We ran HSE06 on NaPZn (P6₃/mmc) and found that its computed band gap is 1.93 eV.

We ran r²SCAN+rVV10 on ClO₂Ta (P2₁/m) and found that its volume is 18.0 Å³ per atom.

We ran r²SCAN on TaSbO4F2 (Ima2) and found that its formation energy is -2.46 eV per atom.

We ran r²SCAN on Cs₆NaSbTe (Imm2) and found that its volume is 68.5 Å³ per atom.

When MnO₃Si (C2/c) is calculated with r²SCAN+U, the volume is 11.6 Å³ per atom. Experimentally, MnO3Si (P-1) has a volume of 11.50 Å³/atom (diffraction).

We ran r²SCAN+rVV10 on Bi₂O₄Pd (I4mm) and found that its formation energy is -0.97 eV per atom.

When Mg2VMoO6 (R3) is calculated with HSE06, the band gap by HSE06 is 1.22 eV.

When CCl₃La₄NTe (R3m) is calculated with HSE06, the computed least direct gap is 1.10 eV.